Computed values

| compound | symmetry | theory | energy of formation [eV/atom] | observed |
|---|---|---|---|---|
| Pb2ZnF6 | Imm2 | HSE06 | -2.41 | - |
| RbPdCrF₆ (rubidium palladium chromium fluoride) | Pmmm | r2SCAN+U | -2.48 | - |
| intermetallic Ti₂Cu₃ | P4/nmm | PBE | -0.13 | formation enthalpy -46.8 kJ/mol, or -0.09701 eV/atom (calorimetry) |
| WNiSi | Cmcm | PBE | -0.40 | - |
| iron(III) tantalate | P-42₁m | r2SCAN+U | -2.58 | - |
| CsAgNpS₃ (cesium silver neptunium sulfide) | Cmcm | r2SCAN | -1.49 | - |
| BaIrAl4Si2 | P4/mmm | PBE | -0.54 | - |
| NiAs-type titanium monotelluride | - | PBE | -0.61 | - |
| LiSbO2 | Pc | PBE | -1.60 | - |
| K3P | P63/mmc | LAK | -0.35 | - |
| intermetallic ZrCoRuAl | I-4m2 | r2SCAN | -0.62 | - |
| PaOCl3 | C2/m | r2SCAN+rVV10 | -2.68 | - |
| Ca₂EuPt₃P₃ (calcium europium platinum phosphide) | P-62m | r2SCAN+rVV10 | -1.27 | - |
| CsHoF₄ (cesium holmium fluoride) | P4/mmm | r2SCAN+rVV10 | -3.97 | - |
| Li₂Cu₂O₃ (lithium copper oxide) | Immm | r2SCAN | -1.28 | - |
| LaOsO₄ (lanthanum osmium oxide) | P2/c | r2SCAN | -2.23 | - |